Computed values

| Compound | Symmetry | System | Theory | Remark | Bulk modulus [GPa] | measured |
|---|---|---|---|---|---|---|
| B2 ZnY | - | - | PET-OMat-S (machine-learned potential) | - | 55 | bulk modulus = 64.2 GPa (single crystal, from single-crystal elastic constants) |
| GaAlIn2O6 | Imm2, No. 44 | - | MACE-MPA-0 (machine-learned potential) | - | 96 | - |
| SiSn | P63/mmc, No. 194 | - | SevenNet-l3i5 (machine-learned potential) | - | 50 | - |
| MoW2NbS8 | P3m1, No. 156 | - | GFN1-xTB (tight binding) | - | 58 | - |
| Al2Ga3PAs4 | R3m, No. 160 | - | GFN1-xTB (tight binding) | - | 63 | - |
| TiHfN2 | P4/mmm, No. 123 | using the HfZrN2 cell parameters | DFT-PBEsol | - | 183 | - |
| CdCaGeP2 | P63mc, No. 186 | - | DFT-r2SCAN | - | 56 | - |
| AlGa3P3Sb | Amm2, No. 38 | - | DFT (LDA) | - | 76 | - |
| TiCs4Se4 | P-43m, No. 215 | - | DFT (LDA) | - | 18 | - |
| ZrVF6 | Fm-3m | - | PET-OMat-S (machine-learned potential) | - | 71 | - |
| TiCaO2Te | P3m1, No. 156 | - | DFT-PBE | - | 84 | - |
| WGeO4 | Cmmm | - | PET-MAD-S 1.6 (machine-learned potential) | - | 265 | - |
| Ga3Al2As4Sb | R3m | - | GFN1-xTB (tight binding) | - | 60 | - |
| In2Ca2O5 | I4/mmm, No. 139 | - | SevenNet-l3i5 (machine-learned potential) | - | 79 | - |
| NbV | Pm-3m | - | DFT-PBEsol | - | 185 | NbV (alloy, Im-3m): bulk modulus = 153.8 GPa (from elastic constants measured by in-situ neutron diffraction) |
| Al2InGaN4 | P4/mmm, No. 123 | - | PET-OMat-S+D3(BJ) (machine-learned potential) | - | 198 | - |
| bcc titanium | - | at 2 GPa | EAM (force field) | - | 120 | Ti (β, Im-3m) at ambient pressure: bulk modulus = 89.6 GPa (adiabatic, just above the transformation temperature to the β-phase) |
| Mg4ZnO5 | R-3m | - | SevenNet-l3i5 (machine-learned potential) | - | 145 | - |
| SiHfCN | P4/mmm, No. 123 | - | MACE-MPA-0 (machine-learned potential) | - | 241 | - |
| CoY2SrO5 | Immm, No. 71 | - | PET-OMat-S (machine-learned potential) | - | 111 | - |
| PtPdNi2Ge4 | Pm | - | SevenNet-0 (machine-learned potential) | - | 135 | - |
| MgZnSe2 | R3m | - | DFT-PBEsol | - | 55 | - |
| Nb3V3S8 | Pm | - | MACE-MPA-0 (machine-learned potential) | - | 71 | - |
| TaP4 | P4/mmm | - | DFT-PBE | - | 123 | - |
| Ni2Pt3Mn3 | P4mm, No. 99 | - | SevenNet-0 (machine-learned potential) | not the ground state | 221 | - |
| InYP2 | P4/mmm, No. 123 | - | SevenNet-l3i5 (machine-learned potential) | - | 79 | - |
| BaAl2ZrO6 | P4/mmm | - | SevenNet-l3i5 (machine-learned potential) | - | 186 | - |
| Ni3PtFe3 | R3m, No. 160 | - | EAM (force field) | - | 149 | - |
| PbSn2Y | P4/mmm, No. 123 | - | PET-OMat-S (machine-learned potential) | - | 52 | - |
| silver(I,III) oxide | P42/mmc, No. 131 | - | DFT-PBEsol | - | 122 | - |
| Sn2Ge2SeTe3 | Cm, No. 8 | - | PET-MAD-S 1.6 (machine-learned potential) | - | 26 | - |
| BeMgO2 | P3m1, No. 156 | - | SevenNet-0 (machine-learned potential) | - | 136 | - |